Simulation summary

| compound | symmetry | system | theory | remark | result | measured |
|---|---|---|---|---|---|---|
| Ge1 Pt2 Si1 | Pmma | - | DFT-PBEsol | - | lattice constant a 4.898 Å; lattice constant b 4.901 Å; lattice constant c 5.018 Å; density 13.53 g/cm³; mean distance to the nearest neighbour 2.489 Å; shortest distance between two atoms 2.485 Å | - |
| Sn4P4IBr3 | P1 | - | DFT-PBEsol | - | energy of formation -0.17 eV per atom | - |
| Co1 Fe1(100) surface | Cmmm | t_film = 4.2 Å | DFT-PBE | - | net moment 2.31 μB per atom | - |
| C1 Hf2 N1 | C2/m | - | DFT (LDA) | - | mean distance from Hf to its 6 nearest neighbours 2.263 Å | - |
| Nb1 O10 Ta3 | Pm | - | PBEsol0 | - | calculated widest gap near the Fermi level 5.087 eV; calculated gap between filled and empty levels 5.087 eV | - |
| minrecordite CaZnC2O6 | - | - | DFT-PBE | - | energy of mixing from CaCO3 and ZnCO3 in the R-3c structure -0.767 meV/atom | - |
| Mg3 Sn1 | P63/mmc | - | PET-MAD-S 1.6 (machine-learned potential) | - | bulk modulus 47 GPa | - |
| Ge2 Si1 Sn1 | P3m1 | - | DFT-PBEsol | - | calculated gap between filled and empty levels 0.000 eV | - |
| InGaAlP3 | P3m1 | (11-20) surface, 8.0 Å film | WC | doubtful: it includes the strain energy of another functional's geometry | surface energy 0.78 J/m² | - |
| Al2GaPAs2 | Imm2 | (100) surface, 9.9 Å film | DFT-PBE | - | electron affinity 4.49 eV | - |
| Bi2 Ni1 Pd1 | P-3m1 | - | DFT-PBE | - | density of states within about 0.2 eV of the Fermi level 0.603 states/eV per atom; mean Fermi velocity 6.416 10⁵ m/s; shear modulus (Hill average) 29.38 GPa; Young's modulus (Hill average) 79.55 GPa; elastic constant C11 122.5 GPa; elastic constant C12 71.01 GPa | - |
| Ge1 O2 | I41/amd | - | PBE+D3 | - | volume 10.9 Å³ per atom | Ge1 O2 (P42/mnm): volume = 9.20 Å³/atom (diffraction) |
| Nb1 O7 Y3 | Cmcm | - | DFT-r2SCAN | - | calculated band gap 3.32 eV | - |
| Bi5 Sb1 Se1 Te5 | P3m1 | neutral V_Te center (site 1 of 5), calculated in a cell of 36 atoms | PBE+D3(BJ) | - | mean outward shift of the defect site's first shell of neighbours -0.123 Å; largest shift of a host atom 0.168 Å | - |
| Ba1 Pt1 Sb1(11-20) surface | P-6m2 | t_film = 11.3 Å | DFT-PBE | doubtful: it includes the strain energy of another functional's geometry | surface energy 0.63 J/m² | - |
| Si7 Sn3 | R3m | As_Si center (site 7 of 7), As doping level: 4.76% | DFT (LDA) | - | density of states within about 0.4 eV of the Fermi level 0.116 states/eV per atom | - |
| beta-MoSi2(0001) surface | P6222 | t_film = 11.0 Å | DFT-HSE06 | - | work function 4.16 eV | MoSi2 (I4/mmm): work function = 4.73 eV |
| S1 Sb2 Se1 Te1(010) surface | P21/m | t_film = 6.1 Å | DFT-PBEsol | - | mean distance to the nearest neighbour 2.602 Å; distance between the film's outermost nuclei 4.164 Å; shortest distance between two atoms 2.422 Å | - |
| Ga1 Pt2 Sb1(100) surface | Pmn21 | t_film = 7.6 Å | DFT-PBE | - | work function 4.62 eV | - |
| B2 Te5 | I4/m | - | DFT-PBEsol | - | energy of formation 0.21 eV per atom | - |
| AuCuSn2 | P-3m1 | (10-10) surface, 3.7 Å film | DFT-PBE | - | density of states within about 0.2 eV of the Fermi level 0.571 states/eV per atom | - |
| Ir11 Ni1 | P-6m2 | Cu_Ir center (site 5 of 6), Cu doping level: 9.09% | DFT-PBE | - | lattice constant a 2.734 Å; lattice constant c 26.20 Å; mean distance from the doped site to its 12 nearest neighbours 2.701 Å; change in volume per atom -1.153 % | - |
| TiSn2S3Se3 | R3 | - | SevenNet-0+D3(BJ) (machine-learned potential) | - | shear modulus (Hill average) 12.79 GPa; Young's modulus (Hill average) 34.31 GPa; elastic constant C11 95.02 GPa; elastic constant C12 38.17 GPa; elastic constant C13 21.15 GPa; elastic constant C33 31.47 GPa | - |
| Al2Ga4PN5 | P1 | - | DFT-PBEsol | doubtful | hole mass (harmonic mean over directions) 0.768 m_e | - |